Computed values

compound & space group & case & method & remark & maximum zone-center phonon frequency (no LO-TO splitting) [cm^-1] & measured \\
\hline
SrCu$_{2}$SiSe$_{4}$ & I-42m & - & MACE-MPA-0 (machine-learned potential) & without LO-TO splitting & 380 & - \\
IrPt & Pmma & - & MACE-MPA-0 (machine-learned potential) & without LO-TO splitting & 166 & - \\
ZrNiCuAl & P-6m2 & - & EAM (force field) & without LO-TO splitting & 303 & - \\
CsAlSe$_{2}$ & Ama2 & - & PBEsol & without LO-TO splitting & 438 & - \\
In$_{2}$BiSe & R-3m & in the In$_{2}$BiTe lattice & r2SCAN & without LO-TO splitting & 100 & - \\
NbNi2Si2 & I4/mmm & - & r2SCAN & without LO-TO splitting & 549 & - \\
BaGaAlS$_{4}$ & P4/nbm & - & PBEsol & without LO-TO splitting & 472 & - \\
TlGaSSe & P6$_{3}$mc & - & HSE06+D3(BJ) & without LO-TO splitting & 309 & - \\
CsH$_{2}$N & Cm & biaxially strained by +2% in the (100) plane & HSE06 & without LO-TO splitting & 3477 & - \\
BaSrFe$_{2}$C$_{6}$ & Fm-3m & - & PBEsol & without LO-TO splitting & 658 & - \\
PbS$_{2}$ & I4/mcm & - & PBEsol & without LO-TO splitting & 485 & - \\
wurtzite ZnS & P6$_{3}$mc & biaxially strained by +1% in the (10-10) plane & PBEsol & without LO-TO splitting & 329 & unstrained ZnS (F-43m): highest zone-centre phonon 277 cm⁻¹ (Raman scattering at room temperature) \\
PtPd$_{2}$ & P-3m1 & - & HSE06 & without LO-TO splitting & 196 & - \\
CdSb2 & I4122 & +0.75% biaxial strain in the (110) plane & PBEsol & without LO-TO splitting & 170 & - \\
MoIr$_{2}$Cu & P4/mmm & - & PET-OMat-S (machine-learned potential) & without LO-TO splitting & 234 & - \\
L21 MnPd$_{2}$In & - & biaxially strained by -1.5% in the (001) plane & HSE06 & without LO-TO splitting & 185 & - \\